Simulation summary

ilmenite-type manganese metagermanate (space group R-3, #148), -1.5% biaxial strain in the (0001) plane, other dimensions held / DFT (PBEsol) / largest spin moment on one atom 4.255 μB / energy relative to the unstrained cell 7.095 meV/atom / mean in-plane stress, positive in tension -7.302 GPa; vs experiment: unstrained MnGeO3 (R-3): ordered moment 4.6 μB (for Mn, 4.2 K, time-of-flight neutron powder diffraction)
RaMoF6 (space group R-3m) / r²SCANh / largest spin moment on one atom 1.741 μB
CdCoF5 (space group Immm), +1.2% shear strain between [010] and [001] / hybrid DFT (HSE06) / largest spin moment on one atom 3.338 μB / energy relative to the unstrained cell 0.056 meV/atom / shear stress 0.041 GPa
rhombohedral CsOsBr6 (space group R-3m, #166), at 1 GPa / rVV10+SOC / largest spin moment on one atom 1.670 μB / largest orbital moment on one atom, in size 0.012 μB
tetragonal Nb9Fe2Co2Si (space group I4/mcm, #140) / DFT (PBE) / largest spin moment on one atom 1.640 μB
Hf3NbCu4 (space group P4/mmm) / DFT (r2SCAN) (remark: doubtful) / largest spin moment on one atom 0.444 μB
tetragonal NaLuNi2F8 (space group I422, #97) / PBE+U / largest spin moment on one atom 1.840 μB
CsGdO2 (space group P63/mmc), +3% biaxial strain in the (0001) plane / hybrid DFT (HSE06) / largest spin moment on one atom 6.846 μB
trigonal Sr3MgFe2O9 (space group P3m1, #156) / DFT (LDA) / largest spin moment on one atom 2.128 μB
rhombohedral LaCuF6 (space group R-3m, #166) / TASK / largest spin moment on one atom 1.172 μB
α-nickel molybdate (space group C2/m, #12), +1.6% biaxial strain in the (100) plane / hybrid DFT (HSE06) / largest spin moment on one atom 1.749 μB / energy relative to the unstrained cell 4.129 meV/atom / mean in-plane stress, positive in tension 3.330 GPa; vs experiment: unstrained NiMoO4 (C2/m): ordered moment 1.62 μB (for Ni, 1.5 K, neutron powder diffraction)
monoclinic Cs4RhO4 (space group C2/m, #12) / N12 / largest spin moment on one atom 1.470 μB
NpBr3 (space group P63/m), +2.4% biaxial strain in the (0001) plane / PBEsol+U+SOC / largest spin moment on one atom 3.687 μB / largest orbital moment on one atom, in size 2.685 μB
rhombohedral NiAg2Mn2O6 (space group R3, #146) / DFT (r2SCAN) / largest spin moment on one atom 2.850 μB
orthorhombic MnGaNO (space group Pca21, #29), on the lattice of ZnGaNO / hybrid DFT (HSE06) / largest spin moment on one atom 4.489 μB / median energy of the optical transitions 9.243 eV
monoclinic Au2Co2TeO6 (space group C2/m, #12), on the lattice of Ag2Co2TeO6 / hybrid DFT (HSE06) / largest spin moment on one atom 2.708 μB